Q: What does DFT (LDA) give for 3R-CaGe2?
A: The V/N is 22.7 Å^3/atom.

Task: estimate the DFT-PBE result for NaCl-type YS.
Answer: V/N 21.1 Å^3/atom
Experiment gives it a volume of 20.65 Å³/atom (diffraction).

Q: What does DFT (LDA) give for monoclinic SnZnO2 in Cm?
A: The V/N is 15.5 Å^3/atom.

Q: What does DFT-PBEsol give for tetragonal Fe2CoPd in P4/mmm (-3.6% [001] uniaxial strain)?
A: The V/N is 12.0 Å^3/atom.

Q: What does Stillinger-Weber (force field) give for trigonal Hg4Zn4S7Se in P3m1?
A: The V/N is 22.8 Å^3/atom.

Q: What does DFT-PBEsol give for α-CuInSe2 ((001) plane strained biaxially by +2%)?
A: The V/N is 24.4 Å^3/atom.
Experiment gives unstrained CuInSe2 (I-42d) a volume of 24.24 Å³/atom (diffraction).

Q: What does EAM (force field) give for gamma-TiCu in P4/nmm (at 4 GPa)?
A: The V/N is 14.3 Å^3/atom.
As measured, TiCu (P4/nmm) at ambient pressure has a volume of 14.22 Å³/atom (diffraction).

Q: What does PET-OMAD-S (machine-learned potential) give for diamond-cubic Ge in Fd-3m?
A: The V/N is 22.8 Å^3/atom.
Experimentally, it has a volume of 22.63 Å³/atom (diffraction).